L21 Ni2MnSn(110) surface, 6.3 Å film | PBEsol | electron work function 4.60 eV
alpha-YAl3(0001) surface, 9.1 Å film | PBEsol | electron work function 3.88 eV
NiAs-type PtSn(10-10) surface [P63/mmc], 3.6 Å film | r2SCAN | electron work function 4.51 eV
fcc Cu(111) surface, 6.2 Å film | PBE | electron work function 4.72 eV; vs measured: work function = 4.94 eV (single crystal, (111) face, clean surface)
HfWO4(101) surface [P4/mmm], 11.4 Å film | PBE | electron work function 3.80 eV
MnFeNi2(100) surface [I-4m2], 5.2 Å film | PBE (remark: not the ground state) | electron work function 4.36 eV
B19 MoIr(100) surface [Pmma], 6.7 Å film | PBE | electron work function 4.90 eV
AuCu3-type YSn3(111) surface, 10.7 Å film | r2SCAN | electron work function 3.91 eV
B1 ZrN(110) surface, 8.1 Å film | PBE | electron work function 2.81 eV; vs measured: ZrN (Fm-3m): work function = 3.9 eV
Cu2Al3(10-10) surface [P-3m1], 14.4 Å film | LDA | electron work function 4.80 eV
WCrSi4(010) surface [C2/m], 9.4 Å film | r2SCAN (remark: doubtful) | electron work function 4.91 eV
Si4CGe3(010) surface [Cm], 7.3 Å film | LDA | electron work function 4.94 eV
K2HgAs(10-10) surface [P63/mmc], 13.5 Å film | PBEsol (remark: doubtful) | electron work function 2.13 eV
CoSi2, (111) surface slab, about 9 Å thick, with W for the outermost Si | PBE | electron work function 4.30 eV
Fe3CoB2(110) surface [Fmm2], 7.2 Å film | r2SCAN | electron work function 4.08 eV
bcc W(110) surface, 15.6 Å film | vdW-DF-cx | electron work function 4.95 eV; vs measured: work function = 5.25 eV (bcc, (110) face, thermionic emission)